Calculated properties

Q: What does r2SCAN+rVV10 and HSE06 give for 1T-Gd2CCl2?
A: The ion-clamped dielectric constant is 6.17, the ionic dielectric constant ε_ion is 32.2, the RI is 2.48, the refractive index anisotropy (Δn) is 0.717, the sub-bandgap reflectance is 0.181 and the electronic polarisability is 17.0 Å³ per formula unit.

Task: estimate the r2SCAN result for Li2 S4 Sn1 Zn1 (Pc).
Answer: % change in a per 1% change in cell volume 0.30, relative change in lattice constant b (%) for a volume expansion of 1% 0.29 and percent change in lattice parameter c per 1% change in volume 0.37

Task: estimate the HSE06+SOC result for holes in Ba2SrHf2O7 (I4/mmm).
Answer: Seebeck coefficient at 300 K and a carrier concentration of 1e+18 cm⁻³ 759 uV/K, Seebeck coefficient at 300 K and a carrier concentration of 1e+19 cm⁻³ 561 uV/K, Seebeck coefficient at 300 K and a carrier concentration of 1e+20 cm⁻³ 366 uV/K and Seebeck coefficient at 300 K and a carrier concentration of 1e+21 cm⁻³ 188 uV/K

Q: What does r2SCAN give for RhPS (Pca21)?
A: The P–S nearest-neighbor distance is 2.16 angstrom and the Rh–P nearest-neighbor distance is 2.33 angstrom.

Measurements on RbH2PO4 (I-42d) find a refractive index of 1.5021 (at 750 nm, in the basal plane).
Task: estimate the r2SCAN result for ferroelectric RbH2PO4 (Fdd2).
Answer: ion-clamped dielectric constant 2.24, ionic dielectric constant ε_ion 3.59, RI 1.50, refractive index anisotropy (Δn) 0.033, sub-bandgap reflectance 0.039 and electronic polarisability 7.42 Å³ per formula unit

In the lab, Ag3 O4 P1 (P-43n) shows a volume of 13.68 Å³/atom (diffraction).
Task: estimate the r2SCAN result for Ag3 O4 P1 (R3c).
Answer: V/N 14 Å³ per atom

Task: estimate the r2SCAN result for Ga1 O4 Sb1 (I4_1md) (for T = 300 K).
Answer: median free path ℓ of the phonons that carry heat 67 nm, median group speed of heat-conducting phonon modes 3.9 km s⁻¹ and median τ of heat-carrying phonons 16 ps

Q: What does r2SCAN+rVV10 give for Ca1 Se5 Sr4 (I4/mmm)?
A: The V/N is 30 Å³ per atom.

Q: What does r2SCAN give for Sr6Sc2Al4O15 (C2)?
A: The ω_LO,max is 962 cm^-1.

Task: estimate the r2SCAN result for Hf1 O6 Sb1 Y1 (P-31c) (for T = 300 K).
Answer: lattice thermal conductivity along the a axis 9.4 W m⁻¹ K⁻¹, κ_L along b 9.4 W m⁻¹ K⁻¹ and κ_ph ∥ c 6.9 W m⁻¹ K⁻¹

Task: estimate the r2SCAN result for B5 Ba3 O14 P1 Zn1 (Pmn2_1).
Answer: heat of formation -2.8 eV per atom

Task: estimate the r2SCAN and HSE06 result for Ag1 F4 Na2 (P2_1/c).
Answer: ω_LO,max 496 cm^-1

Task: estimate the r2SCAN result for B6 F2 O11 Sr3 (P2_1) (remark: signs depend on the cell's orientation).
Answer: 22 component of the linear electro-optic tensor r -1.29 pm/V, 61 component of the linear electro-optic tensor r 0.74 pm/V, 12 component of the linear electro-optic tensor r 0.63 pm/V, 41 component of the linear electro-optic tensor r 0.38 pm/V, 63 component of the linear electro-optic tensor r 0.36 pm/V and 52 component of the linear electro-optic tensor r 0.31 pm/V

Q: What does HSE06+SOC give for holes in In5S5Br (Pmn21)?
A: The Seebeck coefficient at 900 K and a carrier concentration of 1e+18 cm⁻³ is 623 uV/K, the Seebeck coefficient at 900 K and a carrier concentration of 1e+19 cm⁻³ is 425 uV/K, the Seebeck coefficient at 900 K and a carrier concentration of 1e+20 cm⁻³ is 229 uV/K and the Seebeck coefficient at 900 K and a carrier concentration of 1e+21 cm⁻³ is 59 uV/K.

Q: What does r2SCAN give for Cu2 Hf1 Te3 (C2/m) (for T = 300 K)?
A: The 3rd-order/2nd-order force ratio in percent for thermal displacements with classical statistics is 20, the four-phonon scattering as a percentage of all scattering of heat-carrying phonons is 7 and the coherences' conductivity κ_C as a percentage of total lattice thermal conductivity is 4.

Q: What does r2SCAN and HSE06 give for Ag1 F6 Pt1 (P-1)?
A: The ion-clamped dielectric constant is 3.70, the ionic dielectric constant ε_ion is 2.77, the RI is 1.92, the refractive index anisotropy (Δn) is 0.228, the sub-bandgap reflectance is 0.100 and the electronic polarisability is 12.3 Å³ per formula unit.

Task: estimate the r2SCAN result for Sr5V3O12F (P63/m).
Answer: wavenumber of the most intense Raman band 876 cm^-1, % of total integrated Raman intensity in the dominant peak 26, Raman scattering efficiency of the most intense mode 120 ×10⁻⁹ per cm per sr, Raman efficiency (total) 460 ×10⁻⁹ per cm per sr and orientationally averaged clamped-ion permittivity 3.21

Q: What does r2SCAN give for Gd2 Mo1 O6 (I4_1/acd)?
A: The rms thermal displacement of Gd atoms parallel to c at 298 K is 0.070 angstrom, the root mean square atomic displacement (Gd, ⊥ c, 298 K) is 0.068 angstrom, the rms thermal displacement of Mo atoms parallel to c at 298 K is 0.059 angstrom, the root mean square atomic displacement (Mo, ⊥ c, 298 K) is 0.097 angstrom, the rms thermal displacement of O atoms parallel to c at 298 K is 0.095 angstrom and the root mean square atomic displacement (O, ⊥ c, 298 K) is 0.097 angstrom.

Q: What does HSE06 give for Ag2Hf(PO4)2 (P-3)?
A: The ion-clamped dielectric constant is 2.96, the RI is 1.72, the refractive index anisotropy (Δn) is 0.008, the sub-bandgap reflectance is 0.070 and the electronic polarisability is 17.3 Å³ per formula unit.

Task: estimate the PBEsol+SOC result for Cu1 Pt2 Sr2 (Immm).
Answer: maximum phonon energy 26 meV

Task: estimate the r2SCAN+U result for 12R-Ba4CeMn3O12.
Answer: Ba-projected mean phonon frequency 94 cm^-1, Ce-projected mean phonon frequency 183 cm^-1, Mn-projected mean phonon frequency 341 cm^-1 and O-projected mean phonon frequency 389 cm^-1

Q: What does HSE06+SOC give for electrons in Be1 K1 O4 P1 (Pna2_1)?
A: The Seebeck coefficient at 300 K and a carrier concentration of 1e+18 cm⁻³ is -417 uV/K, the Seebeck coefficient at 300 K and a carrier concentration of 1e+19 cm⁻³ is -225 uV/K and the Seebeck coefficient at 300 K and a carrier concentration of 1e+20 cm⁻³ is -73 uV/K.

Task: estimate the r2SCAN result for tetragonal tungsten bronze Ba3Ta5O15.
Answer: V/N 14 Å³ per atom

Task: estimate the r2SCAN+rVV10 result for Ba2 K3 S6 U1 (C2/m).
Answer: root-mean-square displacement of K along one axis at 0 K 0.066 angstrom, root-mean-square displacement of Ba along one axis at 0 K 0.040 angstrom, root-mean-square displacement of U along one axis at 0 K 0.031 angstrom and root-mean-square displacement of S along one axis at 0 K 0.056 angstrom